First-principles data

trigonal In$_3$Ga$_2$AlP$_6$ (#156), (0001)-plane biaxial strain: -1.2% by rev-vdW-DF2 -> theoretical lowest direct bandgap 0.742 eV
NaLiSb2F12 (R-3m), +1.6% biaxial strain in the (10-10) plane by DFT-PBE (remark: doubtful) -> distance from sodium to the closest atom in its first coordination shell 2.313 angstrom
WMoO6 (P4cc) by DFT-PBEsol -> V/N 13.5 A^3/atom
monoclinic Ru$_6$PdNiSi$_4$ (#6) by DFT-PBE -> distance from nickel to the closest atom in its first coordination shell 2.489 angstrom, longest center-to-vertex distance in the Ni coordination polyhedron 2.898 angstrom
orthorhombic PbSrHf$_2$O$_6$ (#38) by DFT-PBE -> theoretical band gap 3.73 eV
cubic RbSnI$_3$ (#221) by DFT-PBEsol -> formation energy from the elements -1.05 eV per atom
rock-salt NaCl (Fm-3m), -3% uniaxial strain along [111] by HSE06@PBE -> theoretical lowest direct bandgap 6.431 eV [measured: unstrained NaCl (Fm-3m): band gap = 9.0 eV]
alpha-quartz SiO$_2$, (0001)-plane biaxial strain: +2% by PBE+D4 -> lowest zone-center optical phonon frequency (negative if imaginary) 121.0 cm⁻¹
trigonal Pb$_3$C$_2$Ge (#156) by DFT-PBE -> V/N 23.9 A^3/atom
Ga4TeSe3 (P-3m1), P-3m1 order with 17% unlike pairs by DFT (LDA) -> orientationally averaged effective hole mass (harmonic average) 0.137 m₀
rhombohedral MgCdWGeO$_6$ (#146) by DFT-r2SCAN -> conduction-band effective mass 1.20 m₀
Ag4CuNiSn2 (Pm), -2.4% biaxial strain in the (010) plane by DFT-PBEsol -> longest center-to-vertex distance in the Sn coordination polyhedron 2.926 angstrom, lattice strain perpendicular to the (010) planes 2.680 %
tetragonal Pb$_2$SnNbO$_6$ (#123) by DFT-r2SCAN -> N(E) within ~0.2 eV of E$_F$ 0.382 states/eV per atom
La3Cr5PbO14 (P321) by DFT-r2SCAN -> net spin moment 0.65 μB/atom
MoWS$_3$Se, freestanding sheet by DFT-r2SCAN (remark: doubtful) -> valence band maximum below the vacuum level 6.02 eV
rhombohedral Co$_2$PCl (#160), pressure: 4 GPa by rev-vdW-DF2 -> N(E) within ~0.2 eV of E$_F$ 0.470 states/eV per atom, Fermi-surface average of v$_F$ 2.637 10⁵ m/s, degree of spin polarisation around E$_F$ -15.97 %, largest local magnetic moment (spin contribution) 1.480 Bohr magnetons
orthorhombic In$_3$Pb (#65), constrained to the In$_3$Ga lattice by DFT-PBEsol -> N(E) within ~0.2 eV of E$_F$ 0.415 states/eV per atom, Fermi-surface average of v$_F$ 11.46 10⁵ m/s
BaCoCO2 (P4/mmm) by DFT-PBEsol -> net spin moment 0.16 μB/atom
tetragonal Ca$_2$FeMoBi$_4$ (#115), pressure: 6 GPa by DFT-PBE -> net spin moment 0.32 μB/atom
CuI, sheet, +1.5% uniaxial strain in its plane, at right angles to a shortest lattice vector by DFT-PBE -> average distance from each atom to its closest neighbor 2.674 angstrom, thickness d from the bottommost to the topmost atom 3.392 angstrom, distance from iodine to the closest atom in its first coordination shell 2.674 angstrom, longest center-to-vertex distance in the I coordination polyhedron 2.688 angstrom, in-plane strain perpendicular to the loading direction 0.109 %
trigonal Mg$_2$Cd$_3$Zn$_3$O$_8$ (#156) by DFT-PBEsol -> formation energy from the elements -1.58 eV per atom
rocksalt LiH, (111)-plane biaxial strain: -2.4% by MACE-MPA-0 (machine-learned potential) -> V/N 7.6 A^3/atom [measured: unstrained LiH (Fm-3m): volume = 8.45 Å³/atom (diffraction)]
cubic Cs$_2$MoNaF$_6$ (#225) by DFT-r2SCAN -> V/N 17.2 A^3/atom
SnSi9 (I-4m2), +0.5% uniaxial strain along [001] by PET-MAD-S 1.6 (machine-learned potential) (remark: without LO-TO splitting) -> highest optical phonon frequency at Γ 497 cm⁻¹